Simulation summary

According to r2SCAN, delta-Ni2Al3 (P-3m1, no. 164) has a lattice parameter along the a axis of 4.002 Å, a lattice parameter c of 4.862 Å, a ρ_calc of 4.884 g/cm^3, an average distance from each atom to its closest neighbor of 2.420 Å and a mean interatomic distance between nickel and its 11 nearest neighbouring atoms of 2.528 Å. Experiment gives it a = 4.036, c = 4.896 Å and a density of 4.9 g/cm³.
According to r2SCAN, Ni substituting for Si (site 3 of 3) in 6H-SiC (P63mc) (1 in 24) has a lattice parameter along the a axis of 3.078 Å, a lattice parameter c of 15.16 Å, a mean distance between the dopant and its 4 nearest neighbours of 1.957 Å and a change in average atomic volume of 0.344 %.
At the r2SCAN level, the Al(Ru) defect in L12 NbRu3 (Pm-3m, no. 221) (1 in 24) shows a lattice parameter along the a axis of 3.874 Å, a mean distance between the dopant and its 12 nearest neighbours of 2.765 Å and a change in average atomic volume of 0.191 %.
At the PBEsol level, Ga3 Ni1 Pt4 Sr2 (P-4m2, no. 115) shows a lattice parameter along the a axis of 4.164 Å and a lattice parameter c of 10.72 Å.